crystal & space group & case & method & result & experiment \\
\hline
rhombohedral Sc$_{8}$N$_{5}$ & R-3m, #166 & - & r2SCAN with the coupling to phonons & γ (r2SCAN, with SOC correction if any) 20.00 mJ/(mol K²) & - \\
FeSi-type PdGa & - & - & r2SCAN & formation enthalpy -0.65 eV atom⁻¹ & formation enthalpy = -143.2 kJ/mol (powder, direct synthesis calorimetry) \\
orthorhombic CoNiSi & Pnma, #62 & - & r2SCAN & CIELAB chroma 5; CIELAB lightness 77; red–green coordinate a* -1; CIE b* 5; minimum plasma energy over polarizations 1.52 eV; principal plasma energy ratio ħω_p,mid/ħω_p,max 0.85 & - \\
Ga2SiTe & I-42d & - & r2SCAN's bands fitted to HSE06's (with spin-orbit coupling) & E$_{g}$ used (HSE06+SOC) 1.31 eV & - \\
tetragonal Ga$_{2}$SiS & I-42d, #122 & - & r2SCAN+rVV10 & mass density 3.89 g/cc; signed distance to the hull of all other phases (positive above) 56 meV atom⁻¹; atomization energy per atom 3.82 eV atom⁻¹ & - \\
rhombohedral La$_{6}$Rh$_{3}$Pd (0001) & R3, #146 & - & r2SCAN & surface formation energy 0.83 J m-2 & - \\
alpha-CuGaO$_{2}$ & - & - & Boltzmann equation in r2SCAN+rVV10 & coherence fraction κ$_{C}$/(κ$_{P}$ + κ$_{C}$) at room temperature from r2SCAN BTE calculations 0.41 %; lattice thermal conductivity anisotropy ratio κ$_{max}$/κ$_{min}$ at room temperature (BTE, r2SCAN) 1.82; r2SCAN BTE phonon thermal conductivity κ$_{ph}$ in the direction of poorest heat conduction at room temperature 25.84 W/m·K; average phonon linewidth-to-frequency ratio at room temperature from the Boltzmann transport equation with r2SCAN 1.59 %; κ$_{l}$,avg (300 K, phonon BTE, r2SCAN) 32.93 W/m·K & - \\
cubic La$_{3}$HfPd$_{12}$ & Im-3m, #229 & spin-orbit: if heavy & Ziman's formula (on r2SCAN's electron-phonon coupling, with PBEsol's spin-orbit correction) & phonon-limited TCR at room temperature (r2SCAN, including any SOC correction) 0.348 % per K & - \\
ZnGa4As4S & R3m & - & r2SCAN, harmonic & lowest Γ-point optical phonon frequency (r2SCAN, negative if imaginary) 45 cm-1; highest Γ-point phonon frequency without LO-TO splitting (r2SCAN) 344 cm-1; lowest cell-doubling phonon frequency (r2SCAN, negative if imaginary) 26 cm-1; phonon ω$_{min}$ (r2SCAN, negative if imaginary, else 0) 0 cm-1; maximum phonon energy ħω_max (r²SCAN) 360 cm-1; ⟨ω$_{ph}$⟩ (r2SCAN) 186 cm-1 & - \\
tetragonal PaP$_{2}$ & P4/nmm, #129 & - & r2SCAN+rVV10 & compression modulus 133 GPa & - \\
monoclinic Cu$_{2}$In$_{2}$Te$_{3}$S & C2, #5 & - & HSE06 & cell volume per atom 28.1 Å³/atom & - \\
cubic Ti$_{2}$Ir$_{6}$B & Fm-3m, #225 & - & r2SCAN & net spin moment 0.00 μB per atom & - \\